We ran HSE06+D3(BJ) on a sheet of VSnS4 in C2/m (1 layer) (remark: doubtful: the cells may be in different spin or electronic states, so their differences needn't come from the stated change) and found that its computed VBM–CBM gap is 0.54 eV.

We ran DFT-HSE06 on tetragonal Ag<sub>3</sub>SbO<sub>4</sub> in P4<sub>1</sub>22, #91 and found that its computed VBM–CBM gap is 1.20 eV.

When the hexagonal ScAgSn (10-10) surface in P6<sub>3</sub>mc, #186 (11.8 Å film) is calculated with DFT (LDA), the computed VBM–CBM gap is 0.00 eV.

When a (010) surface slab of TaWMo<sub>2</sub> (about 9 Å thick (on the ordered crystal's own axes), with Ti for the outermost Mo) is calculated with DFT (LDA), the computed VBM–CBM gap is 0.00 eV.

In experiments on Pd0.5Co0.5 (alloy), the band gap is 0 eV (metallic, no gap). When rhombohedral CoPd in R-3m, #166 is calculated with PBEsol+DMFT, the computed VBM–CBM gap is 0.00 eV.

When Zr2I2BrCl in P1 is calculated with DD-RSH-CAM, the computed VBM–CBM gap is 0.88 eV.

Measurements on bulk SnBr2 (Pnma) find a band gap of 3.5 eV (single crystal, 300 K, optical absorption). We ran MS-PBEl on a sheet of SnBr2 in P-3m1 (1 layer) and found that its computed VBM–CBM gap is 2.54 eV.

When the tetragonal MnGaGe (001) surface in I4/mmm, #139 (11.5 Å film) is calculated with DFT-PBEsol, the computed VBM–CBM gap is 0.00 eV.

We ran HSE12s on the (11-20) surface of MgSc4PdCu2 in R-3m (11.7 Å film) and found that its computed VBM–CBM gap is 0.00 eV.

When orthorhombic BaLaCuO<sub>4</sub> in Fmm2, #42 is calculated with mBEEF, the computed VBM–CBM gap is 0.00 eV.

When tetragonal Mg<sub>2</sub>Sc<sub>2</sub>Cu in I4/mmm, #139 is calculated with DFT-HSE06, the computed VBM–CBM gap is 0.00 eV.

We ran DFT-HSE06 on cubic PtNiAl<sub>2</sub> in Fm-3m, #225 and found that its computed VBM–CBM gap is 0.00 eV.

We ran HISS on a (11-20) surface slab of KCuTe (about 11 Å thick (on the ordered crystal's own axes), with Na for the outermost K) and found that its computed VBM–CBM gap is 2.47 eV.

We ran DFT-HSE06 on monoclinic Ba<sub>2</sub>InGaO<sub>5</sub> in Cm, #8 and found that its computed VBM–CBM gap is 3.54 eV.

We ran DFT-HSE06 on the (110) surface of Ta3Nb2Au in P4/mmm (9.4 Å film) and found that its computed VBM–CBM gap is 0.00 eV.

We ran DFT (LDA) on monoclinic Ti<sub>3</sub>VC<sub>2</sub>N<sub>2</sub> in C2/m, #12 and found that its computed VBM–CBM gap is 0.00 eV.

Experiment gives bulk CeSb (Fm-3m) a band gap of 0 eV (a metal, no gap). When the (110) surface of CeSb in Fm-3m (13.3 Å film) is calculated with PBEsol+SOC, the computed VBM–CBM gap is 0.00 eV.

We ran HISS on a (001) surface slab of Pd<sub>3</sub>AuSn (about 9 Å thick (on the ordered crystal's own axes), with Sb for the outermost Sn) and found that its computed VBM–CBM gap is 0.00 eV.

When bulk SiP (Cmc21) is measured, the band gap is 1.71 eV. When a sheet of SiP in R3m (4 layers) is calculated with DFT (LDA), the computed VBM–CBM gap is 0.55 eV.

When monoclinic Zn<sub>2</sub>Ag<sub>3</sub> in C2/m, #12 is calculated with DFT-HSE06, the computed VBM–CBM gap is 0.00 eV.

When the L12 PtNi<sub>3</sub> (311) surface in Pm-3m, #221 (4.3 Å film) is calculated with DFT-PBEsol, the computed VBM–CBM gap is 0.00 eV.

We ran rMS-RPBEl on the cubic TiIrCuAl (110) surface in F-43m, #216 (10.7 Å film) and found that its computed VBM–CBM gap is 0.00 eV.

We ran r2SCAN+rVV10 on the orthorhombic Ca<sub>3</sub>CrN<sub>3</sub> (001) surface in Cmcm, #63 (7.5 Å film) (remark: doubtful: the cells may be in different spin or electronic states, so their differences needn't come from the stated change) and found that its computed VBM–CBM gap is 0.46 eV.

When tetragonal Co<sub>2</sub>PtRh<sub>12</sub> in I4/m, #87 is calculated with DFT-HSE06, the computed VBM–CBM gap is 0.00 eV.

When orthorhombic TaNb<sub>2</sub>Mo<sub>3</sub> in Cmmm, #65 is calculated with DFT-HSE06, the computed VBM–CBM gap is 0.00 eV.

We ran HSEsol on the tetragonal BeCd<sub>3</sub>S<sub>4</sub> (100) surface in I-42m, #121 (11.2 Å film) and found that its computed VBM–CBM gap is 1.67 eV.

When the cubic double perovskite Ba<sub>2</sub>YMoO<sub>6</sub> (110) surface (11.8 Å film) is calculated with DFT-HSE06, the computed VBM–CBM gap is 0.00 eV.

When monoclinic Cu<sub>3</sub>Ag<sub>3</sub>Sn<sub>2</sub>Sb<sub>2</sub> in Pm, #6 is calculated with DFT-HSE06, the computed VBM–CBM gap is 0.00 eV.

We ran HSE03 on the rhombohedral RbAgF<sub>2</sub> (10-10) surface in R-3m, #166 (4.7 Å film) and found that its computed VBM–CBM gap is 3.26 eV.

When the (110) surface of K3NbO2S2 in Fmm2 (17.2 Å film) is calculated with DFT-HSE06, the computed VBM–CBM gap is 3.81 eV.

Measurements on bulk ZnSnO3 (R-3) find an optical gap of 3.7 eV (at an unstated temperature, by optical absorption). We ran DFT-HSE06 on the ilmenite-type zinc tin trioxide (10-11) surface (13.1 Å film) and found that its computed VBM–CBM gap is 3.00 eV.

When the (010) surface of Cs2Cd2SPo2 in C2/m (9.4 Å film) is calculated with HISS, the computed VBM–CBM gap is 2.41 eV.